First-principles data

Crystal & Symmetry & Case & Functional & Result & lab value \\
\hline
Ra$_2$PbTeO$_6$ (110) surface & Fm$\bar{3}$m, cubic & thickness t = 9.2 Å & HISS & computed lowest direct bandgap 2.278 eV & - \\
Fr$_5$AuBr$_4$ (100) surface & I4/mmm, tetragonal & thickness t = 7.8 Å & HSE06 hybrid DFT & computed lowest direct bandgap 2.669 eV & - \\
AgInHfS$_3$ (010) surface & Cmcm, orthorhombic & thickness t = 7.5 Å & rMS-RPBEl & computed lowest direct bandgap 0.666 eV & - \\
MgSn$_5$Te$_6$ (010) surface & C2/m, monoclinic & thickness t = 19.8 Å & DFT (PBEsol) & computed lowest direct bandgap 0.281 eV & - \\
In2ZrF6 & C2/m & (010) surface, 7.7 Å film & DFT (PBEsol) & computed lowest direct bandgap 3.273 eV & - \\
Ge2Si10H3 & - & sheet, with Br for the outermost H & HSE06 hybrid DFT & computed lowest direct bandgap 1.680 eV & - \\
Sr2SiF8 & C2/m & - & HSE06 hybrid DFT & computed lowest direct bandgap 8.901 eV & - \\
GaAl$_4$P$_2$As$_3$ & R3m, rhombohedral & - & HSE06 hybrid DFT & computed lowest direct bandgap 2.390 eV; orientationally averaged effective hole mass (harmonic average) 0.270 m_0 & - \\
plumbous oxide (001) surface & P2$_1$2$_1$2$_1$, orthorhombic & thickness t = 13.0 Å & HISS & computed lowest direct bandgap 3.124 eV & bulk PbO (P4/nmm): smallest direct gap = 2.84 eV (300 K, optical absorption) \\
RbCaCO$_3$F (11$\bar{2}$0) surface & P$\bar{6}$m2, hexagonal & thickness t = 10.2 Å & r²SCAN+D3(BJ)-ATM & computed lowest direct bandgap 4.676 eV & - \\
HPbOI & Pnma & - & HSE06 hybrid DFT & computed lowest direct bandgap 3.786 eV & - \\
indium tribromide & C2/m, monoclinic & - & r2SCAN meta-GGA & computed lowest direct bandgap 3.315 eV & - \\
HfSn$_2$GeO$_8$ (100) surface & Cmmm, orthorhombic & thickness t = 9.9 Å & HSE06 hybrid DFT & computed lowest direct bandgap 2.777 eV & - \\
Li$_2$TeI$_6$ & R$\bar{3}$, rhombohedral & 2D sheet, layer count 1 & HSE06+D3 & computed lowest direct bandgap 2.895 eV; orientationally averaged effective hole mass (harmonic average) 1.423 m_0 & - \\
delafossite ScCuO$_2$ (11$\bar{2}$0) surface & R$\bar{3}$m, rhombohedral & thickness t = 6.4 Å & DFT-LDA & computed lowest direct bandgap 2.599 eV & bulk ScCuO2 (3-layer polytype, R-3m): optical gap = 3.88 eV (powder, UV-vis absorption spectra) \\
ordered Mg$_2$Si$_{0.25}$Sn$_{0.75}$ (111) surface & Pm$\bar{3}$m, cubic & thickness t = 3.8 Å & DFT-LDA & computed lowest direct bandgap 0.325 eV & - \\
lithium cyanide (110) surface & Pnma, orthorhombic & thickness t = 10.1 Å & HSE06 hybrid DFT & computed lowest direct bandgap 7.075 eV & - \\
Cd4HgTe5 & Cm & (010) surface, 4.6 Å film & HSE06 hybrid DFT & computed lowest direct bandgap 2.535 eV & bulk Cd4HgTe5 (alloy, F-43m): band gap = 1.05 eV (300 K, optical transmission) \\
Zr4S7Se & Cm & sheet, 1 layer & r2SCAN meta-GGA & computed lowest direct bandgap 1.343 eV & - \\
YHBrI & P63mc & - & HISS & computed lowest direct bandgap 4.715 eV; orientationally averaged effective hole mass (harmonic average) 0.948 m_0 & - \\
K2OsO2Cl4 & I4/mmm & (101) surface, 21.7 Å film & HSE06 hybrid DFT & computed lowest direct bandgap 3.346 eV & - \\
h-boron nitride & P6$_3$/mmc, hexagonal & 2D sheet, 5-layer stack & HSEsol & computed lowest direct bandgap 6.002 eV & BN (hexagonal (h-BN), P63/mmc): smallest direct gap = 6.4 eV (film, 300 K, photocurrent spectroscopy) \\
ordered CdS$_{0.5}$Se$_{0.5}$ (110) surface & I$\bar{4}$2d, tetragonal & thickness t = 4.2 Å & HISS & computed lowest direct bandgap 3.283 eV & - \\
Rh2O3(II)-type diindium trioxide & - & - & HSE06@PBE & computed lowest direct bandgap 2.405 eV & In2O3 (cubic bixbyite, Ia-3): band gap = 2.7 eV (single crystal, photoemission) \\
half-Heusler TiRhSb & - & - & BEEF-vdW & computed lowest direct bandgap 1.552 eV & - \\
NaBaAgSnSe$_4$ & I$\bar{4}$, tetragonal & - & PBEsol+D3(BJ)+SOC & computed lowest direct bandgap 1.067 eV & - \\
Li$_2$BaCaP$_2$ (11$\bar{2}$0) surface & P$\bar{3}$m1, trigonal & thickness t = 11.0 Å & SCAN+rVV10 & computed lowest direct bandgap 1.429 eV & - \\
Hf$_3$SnS$_8$ & P2/m, monoclinic & 2D sheet, layer count 1 & HISS & computed lowest direct bandgap 2.786 eV; orientationally averaged effective hole mass (harmonic average) 0.420 m_0 & - \\
Mg$_2$CdZnO$_4$ (010) surface & Cm, monoclinic & thickness t = 8.3 Å & HISS & computed lowest direct bandgap 3.911 eV & - \\
InGeI$_3$ & Cmcm, orthorhombic & - & r2SCAN meta-GGA & computed lowest direct bandgap 2.005 eV & - \\
CdAlSbS (11$\bar{2}$0) surface & R3m, rhombohedral & thickness t = 10.6 Å & PBEsol+D3(BJ) & computed lowest direct bandgap 1.096 eV & - \\
MgCd$_5$Te$_6$ & Cm, monoclinic & - & DFT (PBEsol) & computed lowest direct bandgap 0.912 eV & - \\